At the PET-OMat-S (machine-learned potential) level, Mg3PSb (P3m1, No. 156) (under an applied pressure of 2 GPa) shows a volume of 22.2 Å³/atom.
At the PBEsol+U level, hafnium titanate (HfTiO4) (Cmmm, No. 65) shows a volume of 11.4 Å³/atom.
At the PBEsol level, HfSi2O6 (C222, No. 21) ((100) biaxial strain, ε = -0.8%) shows a volume of 16.8 Å³/atom.
According to PBE+D3(BJ), InGa3Se2S2 (P3m1, No. 156) (under an applied pressure of 6 GPa) has a volume of 21.3 Å³/atom.
At the MACE-MPA-0 (machine-learned potential) level, Bi4O4TeSe (Cmmm, No. 65) shows a volume of 19.8 Å³/atom.
At the vdW-DF-cx level, barium monoxide (BaO) (P4/nmm, No. 129) shows a volume of 19.8 Å³/atom.
According to PBE, hexagonal Li3Sb (P63/mmc) (at 1.5 GPa) has a volume of 18.9 Å³/atom. When Li3Sb (P63/mmc) at ambient pressure is measured, the volume is 19.88 Å³/atom (diffraction).
According to PBEsol, HgZnTe2 (P3m1) has a volume of 32.0 Å³/atom.